orthorhombic ordered In1.5Al0.5NSb in Cmm2, no. 35 (at 1 GPa) was studied in DFT-PBE, where its average DOS within approximately ±0.2 eV of the Fermi level equals 0.275 states/eV per atom.
Within r²SCAN+rVV10, Pb in Fm-3m is found to have an average DOS within approximately ±0.2 eV of the Fermi level of 0.477 states/eV per atom, a mean Fermi speed of 14.79 10⁵ m/s, a direction-averaged Drude plasma frequency of 9.578 eV and a direction-averaged ρλ of 8.097 10⁻¹⁶ Ω m². Experimentally, it has a plasma energy of 7.36 eV (Drude fit by eye to infrared optical constants).
Within vdW-DF-cx, AgPt in P3m1 is found to have an average DOS within approximately ±0.2 eV of the Fermi level of 0.683 states/eV per atom and a mean Fermi speed of 5.100 10⁵ m/s.
Within DFT-PBE, B2 ErZn in Pm-3m, no. 221 is found to have an average DOS within approximately ±0.2 eV of the Fermi level of 7.968 states/eV per atom, a mean Fermi speed of 0.468 10⁵ m/s, an electron spin polarization in an energy window around EF of -92.27 % and a largest single-site spin moment (m_max) of 2.404 μB.
Within DFT-PBEsol, Co3Pd in R-3m (-3% biaxial strain in the (0001) plane) is found to have an average DOS within approximately ±0.2 eV of the Fermi level of 1.051 states/eV per atom, a mean Fermi speed of 3.248 10⁵ m/s, an electron spin polarization in an energy window around EF of -68.66 %, a largest single-site spin moment (m_max) of 1.708 μB and a mean biaxial stress (tension positive) of -17.31 GPa.
trigonal SnGe6Pb in P3m1, no. 156 (biaxially strained by +1.5% in the (0001) plane) was studied in vdW-DF-cx, where its average DOS within approximately ±0.2 eV of the Fermi level equals 0.082 states/eV per atom.
Ga5NP3As in Cm was studied in DFT-PBE, where its average DOS within approximately ±0.2 eV of the Fermi level equals 0.009 states/eV per atom.
NbSi4C5 in Imm2 was studied in DFT-PBEsol, where its average DOS within approximately ±0.2 eV of the Fermi level equals 0.214 states/eV per atom.
Within DFT-PBEsol, HfAu2 in I4/mmm is found to have an average DOS within approximately ±0.2 eV of the Fermi level of 0.479 states/eV per atom, a mean Fermi speed of 3.038 10⁵ m/s, a direction-averaged Drude plasma frequency of 2.954 eV, a basal-plane Drude plasma energy ħω_p of 3.092 eV, a ħω_p,c of 2.657 eV and a direction-averaged ρλ of 22.16 10⁻¹⁶ Ω m².
TaNbCN in P3m1 (at 2.5 GPa) was studied in WC, where its average DOS within approximately ±0.2 eV of the Fermi level equals 0.392 states/eV per atom and its mean Fermi speed equals 4.654 10⁵ m/s.
CdVO3 in Pm-3m (at 12 GPa) was studied in DFT (r2SCAN), where its average DOS within approximately ±0.2 eV of the Fermi level equals 0.331 states/eV per atom.
monoclinic TaMo5 in P2/m, no. 10 was studied in DFT (LDA), where its average DOS within approximately ±0.2 eV of the Fermi level equals 0.513 states/eV per atom.